Computed values

At the r2SCAN meta-GGA level, AlO(OH) (aluminum oxyhydroxide) (space group Cmc2_1) shows a volume of 8 Å³ per atom. As measured, it has a volume of 8.16 Å³/atom (diffraction). At the r2SCAN+rVV10 level, CsSnTe2 (space group P4/nmm) shows a volume of 37 Å³ per atom. At the r2SCAN meta-GGA level, HfTaMoC3 (space group Cmcm) shows a volume of 11 Å³ per atom. At the r2SCAN meta-GGA level, LiReO3 (space group R3c) shows a volume of 10 Å³ per atom. According to r2SCAN meta-GGA, Ba4Zn2O (space group P4/nmm) has a volume of 39 Å³ per atom. According to r2SCAN meta-GGA, B6AsP5 (space group C222) has a volume of 12 Å³ per atom. At the r2SCAN meta-GGA level, Li2ZrTeO6 (space group R3) shows a volume of 11 Å³ per atom. Experiment gives it a volume of 10.69 Å³/atom (diffraction). According to rev-vdW-DF2, Mg6Zn4In3Te14 (space group P-3m1) has a volume of 32 Å³ per atom. At the r2SCAN meta-GGA level, Mg2Ni3Pt (space group P6_3/mmc) shows a volume of 14 Å³ per atom. According to r2SCAN meta-GGA, LuNiAs (space group F-43m) has a volume of 18 Å³ per atom. At the r2SCAN meta-GGA level, Na2SO4 (sodium sulfate) (space group Fddd) shows a volume of 12 Å³ per atom. As measured, Na2SO4 (Cmcm) has a volume of 12.57 Å³/atom (diffraction). According to r2SCAN meta-GGA, NaLa4As2Te3 (space group R-3m) has a volume of 32 Å³ per atom. According to r2SCAN meta-GGA, RhVO4 (rhodium vanadate) (space group Cc) has a volume of 10 Å³ per atom. According to r2SCAN meta-GGA, KHg2AlO4 (space group P2/c) has a volume of 18 Å³ per atom. At the r2SCAN meta-GGA level, ScZr2As3 (space group P4/nmm) shows a volume of 20 Å³ per atom. According to r2SCAN+rVV10, HfRe2N6 (space group C2/m) has a volume of 14 Å³ per atom. At the r2SCAN meta-GGA level, HfPt5Al (space group P4/mmm) shows a volume of 16 Å³ per atom. According to r2SCAN meta-GGA, α-germanium nitride has a volume of 12 Å³ per atom. At the r2SCAN meta-GGA level, MgTiSi2Te6 (space group R3) shows a volume of 31 Å³ per atom. At the r2SCAN+rVV10 level, Sr-åkermanite (Sr2MgSi2O7) (space group P-421m) shows a volume of 14 Å³ per atom. As measured, Sr2MgSi2O7 (P-421m) has a volume of 13.81 Å³/atom (293 K, diffraction). According to HSE06 hybrid DFT, Ta12MoO33 (space group C2) has a volume of 14 Å³ per atom. At the r2SCAN meta-GGA level, HfSnO3 (space group P2_1/c) shows a volume of 14 Å³ per atom. According to r2SCAN meta-GGA, CaYMgTaO6 (space group Pc) has a volume of 12 Å³ per atom. At the DFT-LDA level, PtHgTl (space group P-62m) shows a volume of 20 Å³ per atom. According to r2SCAN meta-GGA, TiFeIr2 (space group Fm-3m) has a volume of 14 Å³ per atom. At the r2SCAN+rVV10 level, In4Al2S9 (space group Cmc2_1) shows a volume of 23 Å³ per atom. At the r2SCAN meta-GGA level, CsTa8Si2Te8 (space group P4/m) shows a volume of 28 Å³ per atom. At the r2SCAN+D4 level, LiBiO2(OH)2 (space group P1) shows a volume of 10 Å³ per atom. At the r2SCAN meta-GGA level, MgZnBe2Se4 (space group Pc) shows a volume of 21 Å³ per atom. According to r2SCAN meta-GGA, Na2ZnSbI (space group P4/nmm) has a volume of 28 Å³ per atom. At the r2SCAN+rVV10 level, SrRuGe (space group P4/nmm) shows a volume of 23 Å³ per atom. At the r2SCAN meta-GGA level, VCr4 (space group I4/m) shows a volume of 13 Å³ per atom.